| Crystal | Symmetry | System | experiment | Functional | Remark | Result |
|---|---|---|---|---|---|---|
| Hf4Co2Cu | #166 | -1.2% axial strain in the [0001] direction | - | DFT-PBEsol | - | V/N 17 Å^3/atom |
| germanium monotelluride (GeTe) | #139 | - | GeTe (Fm-3m): volume 27.16 Å³/atom (diffraction) | DFT (LDA) | - | V/N 25 Å^3/atom |
| Ba3ZnSe4 | #167 | -0.8% axial strain in the [0001] direction | - | hybrid DFT (HSE06) | - | calculated band-gap energy 2.7 eV |
| Hg3SnSe3Te | #38 | - | - | WC | - | average DOS within approximately ±0.2 eV of the Fermi level 0.261 states/eV per atom |
| C8H7ClO2Ru | #2 | (001) in-plane biaxial strain of +1% | - | r2SCAN+D3(BJ) | - | first-shell Ru bond distance (max.) 1.861 angstrom |
| SrCaRh2O6 | #12 | - | - | DFT-PBEsol | doubtful | formation enthalpy -1.8 eV per atom |
| RuF2Br2 | #65 | - | - | rVV10 | not the ground state | net magnetization 0.4 Bohr magnetons per atom |
| Cs2HfClBr5 | #107 | - | - | OFR2 | - | V/N 34 Å^3/atom |
| PbBeZn2S4 | #156 | keeping the PbBeZn2Se4 lattice | - | DFT-PBEsol | - | calculated band-gap energy 0.2 eV |
| disodium oxide (Na2O) | #136 | - | Na2O (Fm-3m): volume 14.25 Å³/atom (diffraction) | DFT-PBEsol | - | V/N 17 Å^3/atom |
| TaNiCu2 | #59 | - | - | OFR2 | - | average DOS within approximately ±0.2 eV of the Fermi level 0.545 states/eV per atom |
| Sb2Ga2SSe5 | Cm | +1.5% uniaxial strain along [001] | - | HSE06+D3 | - | first-shell Ga bond distance (max.) 2.631 angstrom; strain averaged over the two transverse directions -0.265 % |
| BaTiO3 | Pm-3m | at 12 GPa | BaTiO3 (P4mm) at ambient pressure: longitudinal speed of sound 5.64 km/s, transverse speed of sound 3160 m/s (298 K, poled ceramic, constant D (piezoelectrically stiffened)); BaTiO3 (tetragonal, P4mm) at ambient pressure: Poisson's ratio 0.332 (293 K, polycrystal average from single-crystal data) | DFT-PBEsol | - | ν (Hill average) 0.252; polycrystalline longitudinal sound velocity 7.965 km s⁻¹; v_t (polycrystal) 4.589 km s⁻¹; Debye temperature Θ_D from the average sound velocity 666.0 K |
| Ta2WS2Se4 | #156 | - | - | r2SCAN+rVV10 | - | formation enthalpy -0.9 eV per atom |
| Ag7In | Fmmm | - | - | hybrid DFT (HSE06) | - | V/N 18 Å^3/atom |
| SnBiAs2 | #160 | - | - | BEEF-vdW | - | formation enthalpy 0.1 eV per atom |
| Ba2NiO3F | #129 | - | - | DFT-PBEsol | - | average DOS within approximately ±0.4 eV of the Fermi level 0.436 states/eV per atom; spin polarization P close to the Fermi level 9.92 %; Voigt–Reuss–Hill shear modulus 43.19 GPa; Young's modulus E in the Hill approximation 112.9 GPa; elastic constant C11 164.6 GPa; elastic constant C12 86.44 GPa |
| SnTaO3 | #5 | (100) in-plane biaxial strain of +0.8% | - | hybrid DFT (HSE06) | - | calculated band-gap energy 0.0 eV |
| Ti2WAl3 | Cmmm | - | - | mBEEF | - | V/N 15 Å^3/atom |
| Ta3Nb | #63 | - | - | DFT (r2SCAN) | - | V/N 18 Å^3/atom |
| Ta6Te3S | #38 | at 6 gigapascals | - | r2SCAN+D3(BJ) | - | length of lattice vector a 4.777 angstrom; lattice constant b 4.786 angstrom; c lattice constant 17.32 angstrom; density ρ 12.58 g/cm3; average nearest-neighbour interatomic distance 2.723 angstrom; shortest center-to-vertex distance in the Ta coordination polyhedron 2.560 angstrom |
| FeMn5 | #123 | - | - | PBEsol+DMFT | - | largest long-lived d-shell local moment in the paramagnetic state 0.679 μ_B; maximum instantaneous local moment of a d shell 2.151 μ_B; ratio of the quasiparticle effective mass to the band mass 1.833 |
| CdHg2ZnS4 | Ama2 | - | - | hybrid DFT (HSE06) | - | density ρ 6.037 g/cm3; average nearest-neighbour interatomic distance 2.458 angstrom; length of lattice vector a 8.174 angstrom; lattice constant b 8.191 angstrom; c lattice constant 11.62 angstrom |
| MgMnCoPt | P-42m | +2% biaxial strain in the (100) plane | - | MACE-MPA-0 (machine-learned potential) | - | V/N 14 Å^3/atom |